DFT results

At the r2SCAN level, B27 TiSi(100) surface (6.5 Å slab) (remark: doubtful: the gap is so narrow that the bands may be crossed or inverted) shows a computed smallest direct gap of 0.147 eV.

At the PBE+D3 level, BiSbSeTe2 (R3m) (remark: doubtful: the gap is so narrow that the bands may be crossed or inverted) shows a computed smallest direct gap of 0.122 eV.

At the HSE06@PBE level, monoclinic HfO2(010) surface (P21/c) (5.2 Å slab) shows a computed smallest direct gap of 3.437 eV. Experimentally, bulk HfO2 (monoclinic, P21/c) has a smallest direct gap of 5.61 eV (powder, 300 K, diffuse reflectance).

At the HSE06 level, an atomically thin sheet of Sb2Se3 (Pnma) (2 monolayers) shows a computed smallest direct gap of 1.355 eV. Measurements on bulk Sb2Se3 (orthorhombic, Pnma) find a smallest direct gap of 1.17 eV (298 K).

At the HSE06 level, ordered PbS0.5Te0.5(11-20) surface (R-3m) (8.7 Å slab) shows a computed smallest direct gap of 1.710 eV.

According to HSE06, an atomically thin sheet of Janus SnSSe (P3m1) (4 monolayers) (remark: doubtful: the run may have ended in a false, metastable or unconverged electronic or spin state) has a computed smallest direct gap of 1.642 eV.

According to r2SCAN, LaAgOS(100) surface (P4/nmm) (4.1 Å slab) has a computed smallest direct gap of 1.750 eV.

According to HSE06@PBE, CsGaS2-mC16(001) surface (C2/c) (13.8 Å slab) has a computed smallest direct gap of 3.679 eV.

According to PBE, the (010) surface of InGaAlP3 (Imm2) (4.0 Å film) has a computed smallest direct gap of 1.680 eV.

According to r2SCAN, baddeleyite-type TiO2(100) surface (P21/c) (14.1 Å slab) has a computed smallest direct gap of 2.707 eV. Measurements on bulk TiO2 (anatase, I41/amd) find a smallest direct gap of 3.98 eV (experiment quoted from earlier work).

At the HSE06@PBE level, an atomically thin sheet of AuTlI4 (P21/c) (1 layer thick) shows a computed smallest direct gap of 1.373 eV.

At the PBEsol level, ordered In0.5Ga0.5P0.25As0.75(010) surface (Cm) (6.2 Å slab) shows a computed smallest direct gap of 0.588 eV.